Pb3ZrTi2O9 (space group #65), under 7.5 GPa pressure
functional: PBEsol
mean electron mass: 0.66 m_e

cubic HfO2 (space group Fm-3m)
functional: MACE-MPA-0 (machine-learned potential)
energy of formation: -3.66 eV/atom
experimental value: HfO2 (P21/c): formation enthalpy = -1145 kJ/mol (298 K, Barin thermochemical tables)

beta1-PdZn, [100] axis strained uniaxially by +1%
functional: PBE
volume: 14.5 Å³/atom
experimental value: unstrained PdZn (P4/mmm): volume = 14.06 Å³/atom (diffraction)

WMoGeSi3 (space group #6), (001)-plane biaxial strain: +1%
functional: PBEsol
longest distance from W to its first shell of neighbours: 2.707 Å
strain normal to the (001) plane: -0.382 %